Computed values

Compound & Symmetry & Theory & Cell volume per atom [Å³ per atom] & measured \\
\hline
intermetallic Y$_5$Mg$_4$Ru$_4$ & I4/m, #87 & r2SCAN & 21.3 & - \\
Sr$_2$NiTeO$_6$ & Fm$\bar{3}$m, #225 & r²SCAN+U & 12.4 & Sr2NiTeO6 (C2/m): volume = 12.33 Å³/atom (diffraction) \\
intermetallic Fe$_2$CoPt$_5$ & Pbam, #55 & r2SCAN & 14.2 & - \\
CsKMgF$_4$ (cesium potassium magnesium fluoride) & I4mm, #107 & r2SCAN & 17.1 & - \\